First-principles data

Ba₄N₂ClI in R3̄m / HSE06 / computed smallest direct gap: 1.979 eV
Al₂B₄As₃Sb₃ in P3m1 / PBEsol / formation energy: 0.13 eV/atom
zinc indium tin nitride (ZnIn₂SnN₄) in I4̄2m / HSE06 / lowest optical phonon at the zone centre (negative if imaginary): 135.4 cm⁻¹
Ga₂SbAs in I4̄2d / HSE06 / computed band gap: 0.91 eV; vs experiment: GaAs0.5Sb0.5 (alloy, F-43m): band gap 0.81 eV
Hf₂TaVS₄Se₄ in C2/m / LDA / density of states within about 0.4 eV of the Fermi level: 0.439 states/eV per atom / spin polarisation near the Fermi level: 46.79 % / largest spin moment on one atom: 1.443 μB
tantalum ruthenium arsenide (TaRuAs) in F4̄3m, -1.5% biaxial strain in the (111) plane / HSE06 / computed smallest direct gap: 1.783 eV
intermetallic Zr₅Li in P4/mmm / LDA / density of states within about 0.2 eV of the Fermi level: 1.182 states/eV per atom
Ga4Se3S5 in P1, +2.4% biaxial strain in the (001) plane / PBEsol (remark: doubtful) / static dielectric constant: 12.7
yttrium silver phosphide (YAg₃P) in P4mm / mBEEF / density of states within about 0.2 eV of the Fermi level: 0.335 states/eV per atom
M'-yttrium tantalate in P2/c, -0.5% biaxial strain in the (010) plane / CHGNet 0.3.0 (machine-learned potential) / volume: 12.7 Å³/atom; vs experiment: unstrained YTaO4 (P2/c): volume 12.21 Å³/atom (diffraction)
Au2AgSn in I-4m2 / PBEsol / volume: 18.4 Å³/atom
SrHfV2O8 in C2/m, -0.75% uniaxial strain along [001] / PBEsol / lowest optical phonon at the zone centre (negative if imaginary): 41.45 cm⁻¹ / mean electronic relative permittivity: 3.887 / long-wavelength refractive index (mean over directions): 1.972
SnGeO₂ in P4/nmm, +2% uniaxial strain along [100] / LDA / energy relative to the unstrained cell: 0.490 meV/atom / uniaxial stress, positive in tension: 0.581 GPa
potassium sodium phosphide (KNa₂P) in Fm3̄m / r2SCAN / computed smallest direct gap: 1.686 eV
W2Mo3 in R-3m / PBEsol / lowest optical phonon at the zone centre (negative if imaginary): 161.0 cm⁻¹
cesium cadmium thallium chloride (CsCdTlCl₆) in P312, +0.75% biaxial strain in the (0001) plane / PBEsol / energy relative to the unstrained cell: 0.368 meV/atom / mean in-plane stress, positive in tension: 0.230 GPa